r2SCAN+D3(BJ)-ATM run on C6H2B2Cl2O4 (P-1), at 6 GPa finished: mean atomic volume = 10 Å3/atom [measured: C6H2B2Cl2O4 (P-1) at ambient pressure: volume = 13.04 Å³/atom (100 K, diffraction)]
PBEsol run on HfScRu intermetallic (Pmmm), -0.75% uniaxial strain along [010] finished: mean atomic volume = 18 Å3/atom
r2SCAN run on Ti₃C₂N (Immm) finished: heat of formation = -1.4 eV atom⁻¹
r2SCAN run on Sb2AsTe (C2/m) finished: average DOS within approximately ±0.4 eV of the Fermi level = 0.548 states/eV per atom
PET-MAD-S 1.6 (machine-learned potential) run on beryllium copper tin telluride (BeCu₂SnTe₄) (I4̄) finished: mean atomic volume = 27 Å3/atom
PET-OMat-S (machine-learned potential) run on MoCrW intermetallic (P4̄m2) finished: mean atomic volume = 15 Å3/atom
r2SCAN run on cubic perovskite LaNiO₃ (remark: doubtful) finished: average DOS within approximately ±0.2 eV of the Fermi level = 0.235 states/eV per atom
MACE-MPA-0 (machine-learned potential) run on ordered Si₀.₇₅Ge₀.₂₅C (Amm2), at 12 GPa finished: mean atomic volume = 11 Å3/atom
AM05 run on lead rhenium fluoride (PbReF₆) (R3̄m) finished: highest spin moment of any atom = 1.403 μB
PBEsol run on Cr₃Pt intermetallic (Pm3̄m) finished: mean atomic volume = 12 Å3/atom [measured: Cr3Pt (Pm-3n): volume = 13.03 Å³/atom (diffraction)]
r2SCAN run on Sc₆Co₃AsP₂ (C2), at 2.5 GPa finished: average DOS within approximately ±0.4 eV of the Fermi level = 0.646 states/eV per atom
LDA run on VReFe₄ intermetallic (F4̄3m), -1% biaxial strain in the (001) plane finished: mean atomic volume = 11 Å3/atom